Simulation summary

formula & space group & case & theory & remark & computed VBM–CBM gap [eV] & lab value \\
\hline
orthorhombic intermetallic PdNi$_3$ & Cmmm & biaxially strained by -2.4% in the (100) plane & GGA-PBE & - & 0.00 & - \\
orthorhombic GeSi$_{11}$ & Pmm2 & - & HSE & - & 1.21 & - \\
tetragonal BST 50/50 & P4/mmm & under uniaxial strain of +1.5% in the [001] direction & PBE0 & - & 3.82 & BaSrTi2O6 (alloy, Pm-3m): band gap = 3.46 eV (film, optical absorption edge) \\
tetragonal hafnium titanium nitride Hf$_5$TiN$_6$ & P4/mmm & under uniaxial strain of -1% in the [100] direction & r²SCAN & - & 0.00 & - \\
hexagonal Lu$_2$BeP$_2$S & P-6m2 & - & GGA-PBEsol & - & 0.80 & - \\
zinc-blende ZnS & F-43m & at 3 GPa & GW (G₀W₀@PBE) & - & 3.32 & ZnS (zincblende, F-43m) at ambient pressure: band gap = 3.68 eV (300 K) \\
hexagonal SnSSe & P6$_3$mc & biaxially strained by +1.6% in the (0001) plane & GW (G₀W₀@PBE) & - & 1.03 & SnSSe (alloy, P-3m1): band gap = 1.59 eV (nanostructure, diffuse reflectance) \\
trigonal calcium magnesium antimonide CaMg$_2$Sb$_2$ & P-3m1 & under uniaxial strain of -1% in the [11-20] direction & HSE06@PBE & - & 1.45 & - \\
orthorhombic intermetallic Pd$_2$Au & Immm & applied [100]–[010] shear of +6.75% & r²SCAN & - & 0.00 & - \\
rhombohedral yttrium aluminum nitride Y$_3$AlN$_4$ & R-3m & lattice fixed to that of Sc$_3$AlN$_4$ & GGA-PBEsol & - & 0.00 & - \\
Sc2Ge2Se2S3 & P3m1 & +1% biaxial strain in the (0001) plane & GGA-PBEsol & - & 0.82 & - \\
rhombohedral lithium hexafluoroaurate & R-3 & (0001)-plane biaxial strain: +1.6%, cell clamped out of plane & HSE06@PBE & - & 4.38 & - \\
trigonal ordered Ge$_{0.25}$Si$_{0.75}$C & P3m1 & under uniaxial strain of -1.5% in the [0001] direction & HSE06@PBE & - & 2.93 & - \\
trigonal ordered Sc$_{0.5}$Al$_{0.5}$N & P3m1 & at 16 GPa & GW (G₀W₀@PBEsol) & - & 3.19 & - \\
HfMoPt8 & P-1 & +2.4% uniaxial strain along [001] & GGA-PBE & - & 0.00 & - \\
trigonal Bi$_2$SbSe$_3$ & P-3m1 & lattice fixed to that of Bi$_2$SbTe$_3$ & rSCAN & - & 0.00 & - \\
CaGa2HfO6 & R-3 & at 3 GPa & DFT-LDA & - & 3.81 & - \\
cubic perovskite potassium zinc trifluoride & - & ε = -2.4% along [001], all other strain components zero & GGA-PBE & - & 3.72 & - \\
trigonal silver palladium gold antimonide AgPd$_2$AuSb$_2$ & P3m1 & - & GGA-PBEsol & - & 0.00 & - \\
HfTi5C3N3 & Pm & +1.5% shear strain between [001] and [010] & PW91 & - & 0.00 & - \\
hexagonal intermetallic LaPd$_2$ & P6/mmm & biaxially strained by -2% in the (0001) plane & GGA-PBE & - & 0.00 & - \\
orthorhombic magnesium cobalt oxide MgCo$_2$O$_3$ & Imm2 & - & GGA-PBEsol & not the ground state & 0.00 & - \\
tetragonal ordered Ta$_{0.5}$Nb$_{0.5}$Ru & P4/mmm & biaxially strained by -0.8% in the (001) plane & GGA-PBE & - & 0.00 & - \\
trigonal ordered MoS$_{1.5}$Se$_{0.5}$ & P3m1 & (0001)-plane biaxial strain: +3%, cell clamped out of plane & GW (G₀W₀@LDA) & doubtful & 0.88 & MoS1.5Se0.5 (alloy, P63/mmc): optical gap = 1.79 eV (1 layer, photoluminescence) \\